DFT results

crystal; symmetry; system; experiment; method; remark; result
AlB2N2P; I-4m2; -; -; HLE16; -; "mean high-frequency relative permittivity 6.072; n_∞ (orientational average) 2.464"
LiZnPSe4; I-4; -; -; PBEsol; without LO-TO splitting; ω_max(Γ) 428 cm-1
SrCdSn2O6; R3; -; -; MACE-MPA-0 (machine-learned potential); -; "S-wave velocity of the polycrystalline material 2.692 km/s; θ_D from the mean sound velocity 369.7 K"
Ti2CdC; P63/mmc; -; -; PBEsol; -; "phonon-limited basal-plane resistivity at 300 K 12.74 μΩ-cm; ρ_c (phonon-limited, 300 K) 58.10 μΩ-cm; electron-phonon coupling constant λ 0.235; mean free path of electrons at 300 K 8.655 nm"
Hf3VC2Si2; P3m1; -; -; r²SCAN+rVV10; -; volume per atom 14.3 Å3/atom
Ti4InSiN2; P-6m2; -; -; HSE12s+SOC; -; volume per atom 13.0 Å3/atom
RbNa2TaSe4; I-42m; at 8 GPa; -; PET-OMat-S (machine-learned potential); -; volume per atom 25.3 Å3/atom
C15 TiCo2; Fd-3m; -; volume 12.55 Å³/atom (diffraction); HSE06; -; volume per atom 11.7 Å3/atom
Cd2HgS2Te; Imm2; -; -; SCAN0; -; computed energy band gap 1.51 eV
ScTlGeCl6; P312; -; -; r²SCAN; doubtful; electron effective mass m* 3.79 mₑ
LaCo2Sn2B; P4/mmm; -; -; HSE06; -; "DOS within ~0.2 eV of E_F 0.297 states/eV per atom; spin polarisation in the vicinity of the Fermi level 50.10 %; max. atomic spin moment m_s 1.295 μB"
hexagonal Sb2Te; P-3m1; +1.6% uniaxial strain along [1-100]; -; vdW-DF; -; "DOS within ~0.2 eV of E_F 0.068 states/eV per atom; strain energy E_s 1.394 meV/atom; longitudinal stress in uniaxial tension (+) or compression (−) 0.637 GPa"
Cu2CdSiSeTe3; Cm; -; -; LDA; -; "S-wave velocity of the polycrystalline material 2.058 km/s; θ_D from the mean sound velocity 233.0 K"
antiperovskite Cr3PtN; -; -; -; rVV10; "not the ground state; doubtful"; DOS within ~0.2 eV of E_F 1.571 states/eV per atom
Sn2GePb5; Cmm2; -; -; r²SCAN; -; DOS within ~0.2 eV of E_F 0.197 states/eV per atom
ordered In0.25Ga0.75P0.5As0.5; P-4m2; -; -; r²SCAN; -; "length of lattice vector a 3.994 Å; lattice parameter c 11.41 Å; mass density 4.887 g/cm^3; average nearest-neighbor distance ⟨d_NN⟩ 2.432 Å"
Nb3Ru; Immm; -; -; r²SCAN; -; "length of lattice vector a 3.221 Å; cell length b 4.540 Å; lattice parameter c 9.177 Å; mass density 9.398 g/cm^3; average nearest-neighbor distance ⟨d_NN⟩ 2.778 Å"
Sr3STe2; P-3m1; -; -; r²SCAN; -; volume per atom 34.1 Å3/atom
ordered In0.75Ga0.25Sb0.5As0.5; P3m1; -; -; r²SCAN; -; "lowest optical phonon frequency at Γ (imaginary shown as negative) 28.80 cm-1; average lattice thermal conductivity at 300 K 6.889 W/mK; basal-plane (⊥ c) lattice thermal conductivity at T = 300 K 7.320 W/mK; lattice thermal conductivity κ_L along c at 300 K 6.025 W/mK; average lattice thermal conductivity of the isotopically pure crystal at 300 K 6.915 W/mK"
NaRhS2; P-3m1; -1% uniaxial strain along [11-20]; -; SevenNet-0 (machine-learned potential); -; volume per atom 18.4 Å3/atom
L12 Fe3Ga; -; -1% biaxial strain in the (001) plane; unstrained Fe3Ga (Fm-3m): ordered moment 1.5 μB (for Fe, 298 K, site A); HSE06; -; "DOS within ~0.2 eV of E_F 0.368 states/eV per atom; spin polarisation in the vicinity of the Fermi level -32.02 %; max. atomic spin moment m_s 3.056 μB; strain energy E_s -14.50 meV/atom; average in-plane stress (tensile positive) 3.203 GPa"
scheelite-type barium molybdate(VI); -; -1.5% biaxial strain in the (001) plane; unstrained BaMoO4 (I41/a): highest zone-centre phonon 892 cm⁻¹ (spontaneous Raman); PBEsol; without LO-TO splitting; ω_max(Γ) 898 cm-1
La5YSnSiC2; Immm; -; -; PBEsol; doubtful: the cell and its end members may not have kept one structure; ΔH_mix relative to Y6SnSiC2 (Fm-3m) and La6SnSiC2 (Fm-3m) 14.01 meV/atom
Mg2Ge2PBi2As; C2; -; -; PBEsol; -; volume per atom 27.8 Å3/atom